First-principles data

Q: What does PBE+U give for Eu5BGe3 (P63/mcm, hexagonal)?
A: The total magnetic moment per atom is 4.07 μ_B/atom.

Task: estimate the LDA result for VSe2 (P-3m1).
Answer: total magnetic moment per atom 0.00 μ_B/atom

In the lab, FeB (Pnma) shows a saturation moment per atom of 0.55 μB (beta-FeB type, 4 K, magnetometry).
Q: What does MS2 give for FeB (Pnma, orthorhombic)?
A: The total magnetic moment per atom is 0.58 μ_B/atom.

Task: estimate the HSE06 result for a two-dimensional crystal of CuF2 (cell parameters taken from AgF2).
Answer: total magnetic moment per atom 0.33 μ_B/atom

Q: What does PBE give for W4Fe2B (Fd-3m)?
A: The total magnetic moment per atom is 0.46 μ_B/atom.

Task: estimate the PBE result for Y11Ni4In9 (Cmmm, orthorhombic).
Answer: total magnetic moment per atom 0.00 μ_B/atom

Task: estimate the revTPSS result for PtMn (P4/mmm).
Answer: total magnetic moment per atom 0.00 μ_B/atom

Q: What does r2SCAN give for Mn3TeO6 (R-3) (-1.5% biaxial strain in the (11-20) plane) (remark: not the ground state)?
A: The total magnetic moment per atom is 1.50 μ_B/atom.

Q: What does r2SCAN give for TiVO3 (R3c) (-2% biaxial strain in the (10-10) plane)?
A: The total magnetic moment per atom is 0.00 μ_B/atom.

Q: What does PBEsol give for a two-dimensional crystal of NiO (cell parameters taken from SnO)?
A: The total magnetic moment per atom is 0.34 μ_B/atom.

Task: estimate the r2SCAN result for YCr4Mn3O12 (Im-3).
Answer: total magnetic moment per atom 1.20 μ_B/atom

Q: What does LDA give for IrMoO4 (Cmmm, orthorhombic) (pressure: 20 GPa) (remark: not the ground state)?
A: The total magnetic moment per atom is 0.06 μ_B/atom.

Q: What does LDA give for La2CrNiO6 (Fm-3m, cubic)?
A: The total magnetic moment per atom is 0.40 μ_B/atom.

Q: What does PBEsol give for Na5NiSC2 (P4/mmm)?
A: The total magnetic moment per atom is 0.11 μ_B/atom.

Experiment gives Co (Fm-3m) a saturation moment per atom of 1.7 μB (close-packed cubic).
Task: estimate the PBEsol result for beta-Co.
Answer: total magnetic moment per atom 1.58 μ_B/atom

Task: estimate the PBE result for HfCo3Al2 (P6/mmm).
Answer: total magnetic moment per atom 0.10 μ_B/atom

Task: estimate the BLYP result for MnZnPI (Cm, monoclinic) (biaxially strained by +1.5% in the (010) plane).
Answer: total magnetic moment per atom 0.00 μ_B/atom

Task: estimate the PBEsol result for Cr2AlAs (P21, monoclinic) (biaxially strained by +3% in the (100) plane).
Answer: total magnetic moment per atom 0.29 μ_B/atom

Q: What does revPBE give for Na2Mn2PAs (P4mm, tetragonal) (AFM stacking of FM (100) layers)?
A: The total magnetic moment per atom is 0.00 μ_B/atom.

Q: What does LDA give for MnAu (Pm-3m, cubic) (remark: not the ground state)?
A: The total magnetic moment per atom is 1.92 μ_B/atom.

Task: estimate the LDA result for L12 Fe3Ga (under uniaxial strain of -2.4% in the [001] direction, other dimensions fixed).
Answer: total magnetic moment per atom 1.57 μ_B/atom

Q: What does LDA give for VO2(B) (C2/m)?
A: The total magnetic moment per atom is 0.33 μ_B/atom.

Experimentally, CoPd (alloy, Fm-3m) has a saturation moment per atom of 1.165 μB (magnetic induction).
Q: What does WC give for CoPd (R-3m, rhombohedral)?
A: The total magnetic moment per atom is 1.09 μ_B/atom.

Task: estimate the PBE+U result for EuIr3Pb6 (Cmcm, orthorhombic).
Answer: total magnetic moment per atom 0.00 μ_B/atom